Within r2SCAN+rVV10, TaWSe2Te2 (space group P3m1) is found to have a volume of 23.9 Å³ per atom. Within DFT (LDA), NiPSr2 (space group Amm2, #38) is found to have a volume of 23.6 Å³ per atom. Within SCAN, Ba4OSb2 (space group I4mm, #107) is found to have a volume of 36.5 Å³ per atom. When Ba4OSb2 (I4/mmm) is measured, the volume is 33.55 Å³/atom (diffraction). Within hybrid DFT (HSE06), GaMgZr2 (space group P4/mmm, #123) is found to have a volume of 19.9 Å³ per atom. Within DFT (r2SCAN), HfZrRh4 (space group F-43m) is found to have a volume of 16.3 Å³ per atom. tetragonal GeP (space group I4mm, #107) was studied in SevenNet-0 (machine-learned potential), where its volume equals 18.9 Å³ per atom. In experiments on GeP (C2/m), the volume is 20.75 Å³/atom (90 K, diffraction). Within DFT-PBEsol, KAuS2 (space group P4/mbm) is found to have a volume of 24.2 Å³ per atom. Ge4Si3Sn5 (space group P3m1, #156) was studied in DFT (r2SCAN), where its volume equals 26.9 Å³ per atom. Within hybrid DFT (HSE06), MgPd2Zr (space group I4/mmm, #139) is found to have a volume of 17.3 Å³ per atom. Within PET-OMAD-S (machine-learned potential), HfN4Ti2V (space group I4/mmm, #139) (remark: not the ground state) is found to have a volume of 9.7 Å³ per atom. Sn2CN4 (space group Aea2) (+2.4% uniaxial strain along [001]) was studied in BLYP, where its volume equals 20.4 Å³ per atom. Within HISS, GaNbRhRu (space group F-43m, #216) is found to have a volume of 14.4 Å³ per atom.